Calculated properties

Crystal  Space group  System  Theory  Result  measured
Ni3Sb2  Ibam  +2% biaxial strain in the (001) plane  SevenNet-0 (machine-learned potential)  average volume per atom 16 Å^3/atom  -
AgHfTi  I4mm  -  WC  density of states within about 0.2 eV of the Fermi energy 0.527 states/eV per atom; ⟨vF⟩ 3.860 10⁵ m/s  -
Mg2Y3  P4/mmm  -  HSE06  density of states within about 0.2 eV of the Fermi energy 0.809 states/eV per atom  -
BMg3N3  P4/mmm  biaxial ε∥ = +0.75%, (100) plane  LDA  strain energy Es 1.143 meV/atom; mean in-plane normal stress in the tension-positive convention 2.450 GPa  -
Ag7Cu  P4/mmm  +2% biaxial strain in (110), no Poisson relaxation  EAM (force field)  strain energy Es 8.884 meV/atom; mean in-plane normal stress in the tension-positive convention 4.129 GPa  -
Ga4SiSr2Zn3  P-4m2  -  PBEsol  density of states within about 0.2 eV of the Fermi energy 0.296 states/eV per atom  -
F6Mn2Sr  P-31m  -  PBEsol  average volume per atom 15 Å^3/atom  -
Ag2FeNi  P4mm  -  r2SCAN  density of states within about 0.2 eV of the Fermi energy 0.693 states/eV per atom; ⟨vF⟩ 3.443 10⁵ m/s; near-EF spin polarization -63.69 %; largest atomic spin magnetic moment 3.079 μ_B  -
AlCrPt2  P4/mmm  -  LDA  density of states within about 0.4 eV of the Fermi energy 0.571 states/eV per atom; largest atomic spin magnetic moment 3.163 μ_B  -
Cs2F6Si  Fm-3m  biaxial ε∥ = +2%, (111) plane  evGW0+BSE  Eb (lowest direct exciton) 1.704 eV; RI at 589 nm (incl. excitons) 1.399  unstrained Cs2F6Si (Fm-3m): refractive index 1.3847 (at 589 nm)
FeMoV2  Fm-3m  -  HSE06  average volume per atom 13 Å^3/atom  -
Mg2Hg2S3Se  Cmm2  -  PBEsol  average volume per atom 25 Å^3/atom  -
C2CuN3  Cmcm  uniaxial strain ε = -2% along [001]  rev-vdW-DF2  computed band gap 2.2 eV  -
ScInSe2  P-3m1  -  PET-MAD-S 1.6 (machine-learned potential)  average volume per atom 26 Å^3/atom  -
Hg2Zn2SeTe3  P3m1  -  PET-OMat-S (machine-learned potential)  min. optical phonon freq. at Γ (imag. as negative) 20.97 1/cm  -
MoRuIrO6  P-3m1  P-3m1 order with 0% unlike pairs  PBEsol+DMFT  largest persistent d-electron local moment in the paramagnet 1.845 μ_B; maximum short-time (τ = 0) d-shell moment 2.179 μ_B  -
GdGePt3  P4mm  -  PBEsol  average volume per atom 18 Å^3/atom  -
wurtzite ZnSe  P63mc  -  PET-MAD-S 1.6 (machine-learned potential)  average volume per atom 23 Å^3/atom  volume 22.39 Å³/atom (diffraction)
YHf2Al4  I4/mmm  -  HSE06  computed band gap 0.0 eV  -
Li2MgZrSeS3  Pm  -  vdW-DF-cx  computed minimum direct band gap 0.649 eV  -
Br6Rb2Ta  Fm-3m  -  HSE06  E_f -1.4 eV per atom  -
Cs2CaCu2S4  C2/m  -  r2SCAN  E_f -1.1 eV per atom  -
LaScPtFeZn4  Amm2  -  SOGGA  magnetization M 0.2 μ_B/atom  -
Ag3Pd8  C2/m  -  r2SCAN  mean Ag-site bond distance (CN = 12) 2.805 Å  -